Computed values

Bi2O2Se (I4/mmm), +0.75% uniaxial strain along [001]
functional: GGA-PBE
a: 3.919 Å
unit-cell edge length c: 12.48 Å
crystallographic density D_x: 9.160 g cm⁻³
mean NN distance: 2.539 Å
shortest center-to-vertex distance in the Bi coordination polyhedron: 2.342 Å
maximum first-shell Bi–neighbour separation r_max: 2.342 Å
experimental value: unstrained Bi2O2Se (tetragonal layered, I4/mmm): a = 3.88, c = 12.16 Å

GeBi2Te4 (R-3m), -3% biaxial strain in the (0001) plane
functional: rVV10
a: 4.302 Å
unit-cell edge length c: 43.20 Å
crystallographic density D_x: 7.202 g cm⁻³
mean NN distance: 3.059 Å
shortest center-to-vertex distance in the Te coordination polyhedron: 3.028 Å
maximum first-shell Te–neighbour separation r_max: 3.301 Å
experimental value: unstrained GeBi2Te4 (hexagonal, R-3m): density = 7.54 g/cm³ (experimental density); unstrained GeBi2Te4 (trigonal, R-3m): a = 4.318, c = 41.259 Å (XRD)

monoclinic Sn₂PbSi₅ (Pm), under biaxial strain of +3.6% in the (001) plane
functional: GGA-PBE
a: 6.192 Å
lattice parameter b: 4.353 Å
unit-cell edge length c: 8.249 Å
crystallographic density D_x: 4.369 g cm⁻³
mean NN distance: 2.494 Å
shortest center-to-vertex distance in the Pb coordination polyhedron: 2.700 Å

rhombohedral ScBN₂ (R32), under 12 GPa
functional: rev-vdW-DF2
a: 4.927 Å
unit-cell edge length c: 17.38 Å
crystallographic density D_x: 3.426 g cm⁻³
mean NN distance: 1.594 Å
average distance from the Sc site to its 3 nearest neighbors: 2.003 Å